First-principles data

cadmium mercury zinc sulfide CdHg$_2$Zn$_2$S$_5$ (space group R3m) | PET-MAD-S 1.6 (machine-learned potential) (remark: without LO-TO splitting) | highest-frequency Γ mode without LO–TO splitting: 330 cm⁻¹
ordered IrIn$_{0.5}$Ga$_{0.5}$ (space group P4/mmm) | HSE06 hybrid DFT (remark: without LO-TO splitting) | highest-frequency Γ mode without LO–TO splitting: 235 cm⁻¹
Hf$_2$Nb$_2$CN$_2$ (space group Imm2) | GGA-PBEsol (remark: without LO-TO splitting) | highest-frequency Γ mode without LO–TO splitting: 632 cm⁻¹
vanadium copper nitride VCuN (space group P4/nmm), 12 GPa | GGA-PBEsol (remark: without LO-TO splitting) | highest-frequency Γ mode without LO–TO splitting: 633 cm⁻¹
Ba$_2$ZrS$_2$Te$_2$ (space group I4/mmm) | r2SCAN meta-GGA (remark: without LO-TO splitting) | highest-frequency Γ mode without LO–TO splitting: 306 cm⁻¹
thallium bismuth chloride TlBiCl$_6$ (space group P312), in the unit cell of InBiCl$_6$ | rVV10 (remark: without LO-TO splitting) | highest-frequency Γ mode without LO–TO splitting: 239 cm⁻¹
ordered AlAs$_{0.2}$Sb$_{0.8}$ (space group R3m), 1.5 GPa | HSEsol (remark: without LO-TO splitting) | highest-frequency Γ mode without LO–TO splitting: 377 cm⁻¹
In$_2$Ga$_3$As$_4$Sb (space group R3m), (0001) plane strained biaxially by +1% | GGA-PBEsol (remark: without LO-TO splitting) | highest-frequency Γ mode without LO–TO splitting: 248 cm⁻¹
Rb$_3$CrO$_3$F$_3$ (space group R3), in the unit cell of Rb$_3$MoO$_3$F$_3$ | CHGNet 0.3.0+D3(BJ) (machine-learned potential) (remark: without LO-TO splitting) | highest-frequency Γ mode without LO–TO splitting: 862 cm⁻¹
Hf$_3$RuCN$_3$ (space group Pm$\bar{3}$m) | GGA-PBEsol (remark: without LO-TO splitting) | highest-frequency Γ mode without LO–TO splitting: 612 cm⁻¹
Ba-Pd-Hg-Ga compound BaPdHgGa (space group R3m) | PET-MAD-S 1.6 (machine-learned potential) (remark: without LO-TO splitting) | highest-frequency Γ mode without LO–TO splitting: 158 cm⁻¹
altaite (lead telluride), +3.6% axial strain in the [111] direction | SG4 (remark: without LO-TO splitting) | highest-frequency Γ mode without LO–TO splitting: 52 cm⁻¹; vs experiment: unstrained PbTe (Fm-3m): highest zone-centre phonon = 31.7 cm⁻¹ (a transverse optical mode, at 300 K)
Ca-Mg-Bi compound CaMg$_2$Bi$_2$ (space group P$\bar{3}$m1) | GGA-PBEsol (remark: without LO-TO splitting) | highest-frequency Γ mode without LO–TO splitting: 234 cm⁻¹
spinel ZnGa2O4 (space group Fd-3m), +1.5% uniaxial strain along [110] | HSE06 hybrid DFT (remark: without LO-TO splitting) | highest-frequency Γ mode without LO–TO splitting: 710 cm⁻¹; vs experiment: unstrained ZnGa2O4 (Fd-3m): highest zone-centre phonon = 706 cm⁻¹ (powder, Raman)
strontium lanthanum copper antimonide SrLaCu$_2$Sb$_2$ (space group P$\bar{3}$m1) | PET-MAD-S 1.6 (machine-learned potential) (remark: without LO-TO splitting) | highest-frequency Γ mode without LO–TO splitting: 191 cm⁻¹
TaVCN (space group P$\bar{3}$m1) | PET-MAD-S 1.6 (machine-learned potential) (remark: without LO-TO splitting) | highest-frequency Γ mode without LO–TO splitting: 649 cm⁻¹
ScCuSnS3 (space group P2_1/m, monoclinic), constrained to the YCuSnS3 lattice | GGA-PBEsol (remark: without LO-TO splitting) | highest-frequency Γ mode without LO–TO splitting: 285 cm⁻¹
magnesium tin telluride Mg$_3$SnTe$_4$ (space group R$\bar{3}$m) | GGA-PBEsol (remark: without LO-TO splitting) | highest-frequency Γ mode without LO–TO splitting: 264 cm⁻¹
RuGe2 (space group C2/m), +1% uniaxial strain along [100], other dimensions held | GGA-PBEsol (remark: without LO-TO splitting) | highest-frequency Γ mode without LO–TO splitting: 325 cm⁻¹
yttrium cobalt germanide Y$_2$CoGe$_3$ (space group Cm) | PET-OMat-S (machine-learned potential) (remark: without LO-TO splitting) | highest-frequency Γ mode without LO–TO splitting: 276 cm⁻¹
Be-Cd-Sn-Bi compound BeCdSn$_2$Bi$_4$ (space group I$\bar{4}$) | r2SCAN meta-GGA (remark: without LO-TO splitting) | highest-frequency Γ mode without LO–TO splitting: 408 cm⁻¹
KAg$_2$SbSe$_3$S (space group Cm) | GGA-PBEsol (remark: without LO-TO splitting) | highest-frequency Γ mode without LO–TO splitting: 341 cm⁻¹
V$_6$C$_3$N (space group R3) | MACE-MPA-0 (machine-learned potential) (remark: without LO-TO splitting) | highest-frequency Γ mode without LO–TO splitting: 645 cm⁻¹
zinc tin selenide Zn$_2$SnSe$_4$ (space group I$\bar{4}$) | MACE-MPA-0 (machine-learned potential) (remark: without LO-TO splitting) | highest-frequency Γ mode without LO–TO splitting: 212 cm⁻¹